Computed values

r2SCAN predicts that CaMgScAg3 (I4/mmm) has a density of 5.685 g/cm³, a mean distance to the nearest neighbour of 2.967 Å, a lattice constant a of 4.901 Å, a lattice constant c of 21.06 Å, a mean distance from Ca to its 14 nearest neighbours of 3.254 Å and a mean distance from Mg to its 14 nearest neighbours of 3.243 Å.
r2SCAN predicts that MgIn2Cl4 (C2/m) has a density of 3.402 g/cm³, a mean distance to the nearest neighbour of 2.618 Å, a lattice constant a of 12.87 Å, a lattice constant b of 3.742 Å, a lattice constant c of 8.361 Å and a β of the conventional cell of 106.3 °.
r2SCAN predicts that Heusler MnPd2In has a density of 9.807 g/cm³, a mean distance to the nearest neighbour of 2.761 Å, a lattice constant a of 6.375 Å and a mean distance from the Mn site to its 8 nearest neighbours of 2.761 Å. Measurements on it find a = 6.373 Å (polycrystal, X-ray diffraction).
HSE06 gives Mg3ZnGe4As8 (P1) a density of 4.391 g/cm³, a mean distance to the nearest neighbour of 2.462 Å, a lattice constant a of 6.701 Å, a lattice constant b of 7.005 Å, a lattice constant c of 8.283 Å and a mean distance from Zn to its 4 nearest neighbours of 2.509 Å.
PBEsol gives Mg2SnSiO6 (C2/m) a density of 5.074 g/cm³, a mean distance to the nearest neighbour of 1.930 Å, a lattice constant a of 9.457 Å, a lattice constant b of 2.855 Å, a lattice constant c of 7.086 Å and a β of the conventional cell of 94.46 °.
r2SCAN gives ZnPInS4 (Imma) a density of 3.988 g/cm³, a mean distance to the nearest neighbour of 2.403 Å, a lattice constant a of 7.279 Å, a lattice constant b of 7.440 Å, a lattice constant c of 10.44 Å and a mean distance from the P site to its 6 nearest neighbours of 2.505 Å.
r2SCAN predicts that Li2IBr (I-42d) has a density of 3.184 g/cm³, a mean distance to the nearest neighbour of 2.604 Å, a lattice constant a of 6.128 Å, a lattice constant c of 12.26 Å and a mean distance from I to its 4 nearest neighbours of 2.768 Å.
PBEsol predicts that PdPt (R-3m) has a density of 16.95 g/cm³, a mean distance to the nearest neighbour of 2.741 Å, a lattice constant a of 2.751 Å, a lattice constant c of 27.04 Å and a mean distance from the Pd site to its 12 nearest neighbours of 2.747 Å.
r2SCAN gives Zn3Se2Te (P3m1) a density of 5.404 g/cm³, a mean distance to the nearest neighbour of 2.484 Å, a lattice constant a of 4.109 Å, a lattice constant c of 20.25 Å and a mean distance from the Zn site to its 4 nearest neighbours of 2.523 Å.
r2SCAN gives Rb2PbBrI3 (Immm) a density of 4.037 g/cm³, a mean distance to the nearest neighbour of 3.238 Å, a lattice constant a of 5.892 Å, a lattice constant b of 6.242 Å, a lattice constant c of 18.76 Å and a mean distance from Rb to its 9 nearest neighbours of 4.095 Å.
r2SCAN gives K3RbBeSb2 (R3m) a density of 2.590 g/cm³, a mean distance to the nearest neighbour of 3.015 Å, a lattice constant a of 6.030 Å, a lattice constant c of 27.81 Å and a mean distance from the Sb site to its first shell of neighbours of 2.272 Å.
r2SCAN predicts that Ga3Al2P5 (Imm2) has a density of 3.405 g/cm³, a mean distance to the nearest neighbour of 2.363 Å, a lattice constant a of 3.865 Å, a lattice constant b of 19.31 Å, a lattice constant c of 5.461 Å and a mean distance from the P site to its 4 nearest neighbours of 2.366 Å.
r2SCAN predicts that Ti2GeSi3 (Cm) has a density of 4.839 g/cm³, a mean distance to the nearest neighbour of 2.648 Å, a lattice constant a of 9.126 Å, a lattice constant b of 2.985 Å, a lattice constant c of 6.868 Å and a β of the conventional cell of 112.1 °.
r2SCAN gives HfNbW2C4 (Cmmm) a density of 12.96 g/cm³, a mean distance to the nearest neighbour of 2.213 Å, a lattice constant a of 6.304 Å, a lattice constant b of 8.880 Å, a lattice constant c of 3.146 Å and a mean distance from the W site to its 6 nearest neighbours of 2.224 Å.
r2SCAN predicts that TaNb2Au6In3 (Cmmm) has a density of 14.16 g/cm³, a mean distance to the nearest neighbour of 2.900 Å, a lattice constant a of 4.299 Å, a lattice constant b of 12.88 Å, a lattice constant c of 8.016 Å and a mean distance from the In site to its 12 nearest neighbours of 3.016 Å.
r²SCAN+rVV10 gives InSb3Se4Te2 (R3m) a density of 6.132 g/cm³, a mean distance to the nearest neighbour of 2.845 Å, a lattice constant a of 4.110 Å, a lattice constant c of 58.38 Å and a mean distance from the In site to its 6 nearest neighbours of 2.898 Å.
r2SCAN predicts that IrCu (R-3m) has a density of 16.14 g/cm³, a mean distance to the nearest neighbour of 2.623 Å, a lattice constant a of 2.678 Å, a lattice constant c of 12.72 Å and a mean distance from the Cu site to its 12 nearest neighbours of 2.651 Å.
HSE06 predicts that Cs2NaLiZn2Se4 (C222) has a density of 4.457 g/cm³, a mean distance to the nearest neighbour of 2.786 Å, a lattice constant a of 6.123 Å, a lattice constant b of 14.76 Å, a lattice constant c of 6.122 Å and a mean distance from the Cs site to its 20 nearest neighbours of 4.101 Å.
r2SCAN predicts that IrCuAl6 (P4/mmm) has a density of 6.043 g/cm³, a mean distance to the nearest neighbour of 2.708 Å, a lattice constant a of 5.434 Å, a lattice constant c of 3.886 Å and a mean distance from the Ir site to its 12 nearest neighbours of 2.733 Å.
r2SCAN predicts that titanium diselenide (P21/c) has a density of 5.417 g/cm³, a mean distance to the nearest neighbour of 2.515 Å, a lattice constant a of 6.233 Å, a lattice constant b of 6.325 Å, a lattice constant c of 6.487 Å and a β of the conventional cell of 99.34 °. Measurements on TiSe2 (hexagonal, P-3m1) find a density of 5.26 g/cm³.
r2SCAN predicts that Cd2Hg2SSe3 (P3m1) has a density of 6.560 g/cm³, a mean distance to the nearest neighbour of 2.627 Å, a lattice constant a of 4.311 Å, a lattice constant c of 14.08 Å and a mean distance from the Hg site to its 4 nearest neighbours of 2.652 Å.
r2SCAN predicts that Cd2Sn2ZnSe5 (R3m) has a density of 5.068 g/cm³, a mean distance to the nearest neighbour of 2.646 Å, a lattice constant a of 4.196 Å, a lattice constant c of 59.46 Å and a mean distance from the Sn site to its 4 nearest neighbours of 2.921 Å.
r2SCAN predicts that MgCu2In (P4/mmm) has a density of 7.011 g/cm³, a mean distance to the nearest neighbour of 2.739 Å, a lattice constant a of 4.359 Å, a lattice constant c of 3.318 Å and a mean distance from the Cu site to its 8 nearest neighbours of 2.739 Å.
r2SCAN gives WRuSi2 (P-6m2) a density of 9.853 g/cm³, a mean distance to the nearest neighbour of 2.435 Å, a lattice constant a of 3.200 Å, a lattice constant c of 6.483 Å and a mean distance from the Ru site to its 6 nearest neighbours of 2.412 Å.
r2SCAN gives Be2Hg2ZnS5 (I-4m2) a density of 5.471 g/cm³, a mean distance to the nearest neighbour of 2.283 Å, a lattice constant a of 3.729 Å, a lattice constant c of 28.16 Å and a mean distance from the Be site to its 4 nearest neighbours of 2.172 Å.
r2SCAN predicts that Y2PdAg (Fm-3m) has a density of 7.214 g/cm³, a mean distance to the nearest neighbour of 3.083 Å, a lattice constant a of 7.120 Å and a mean distance from the Y site to its 8 nearest neighbours of 3.083 Å.
r2SCAN predicts that Ag3Cu (I4/mmm) has a density of 10.12 g/cm³, a mean distance to the nearest neighbour of 2.819 Å, a lattice constant a of 3.987 Å, a lattice constant c of 7.998 Å and a mean distance from the Ag site to its 12 nearest neighbours of 2.822 Å.
r2SCAN gives In3Ga2Sb5 (R3m) a density of 5.551 g/cm³, a mean distance to the nearest neighbour of 2.729 Å, a lattice constant a of 4.518 Å, a lattice constant c of 55.47 Å and a mean distance from the Sb site to its 4 nearest neighbours of 2.770 Å.
r2SCAN predicts that Ca2CdSeO6 (R-3) has a density of 5.074 g/cm³, a mean distance to the nearest neighbour of 1.955 Å, a lattice constant a of 5.638 Å, a lattice constant c of 13.11 Å and a mean distance from the Se site to its 6 nearest neighbours of 1.807 Å.
r2SCAN predicts that SrMgO4 (C2) has a density of 3.979 g/cm³, a mean distance to the nearest neighbour of 1.762 Å, a lattice constant a of 6.528 Å, a lattice constant b of 3.783 Å, a lattice constant c of 6.671 Å and a β of the conventional cell of 116.9 °.
r2SCAN predicts that rubidium iodate (R3c) has a density of 4.618 g/cm³, a mean distance to the nearest neighbour of 2.072 Å, a lattice constant a of 6.404 Å and a mean distance from the Rb site to its 6 nearest neighbours of 3.158 Å. Experimentally, RbIO3 (perovskite type) has a density of 4.68 g/cm³ (X-ray cell volume).
HSE06 predicts that zircon-type lutetium orthovanadate has a density of 6.264 g/cm³, a mean distance to the nearest neighbour of 1.789 Å, a lattice constant a of 7.036 Å, a lattice constant c of 6.210 Å and a mean distance from Lu to its 8 nearest neighbours of 2.335 Å. When it is measured, the density is 6.23 g/cm³ (zircon type) and a = 7.026, c = 6.231 Å (zircon).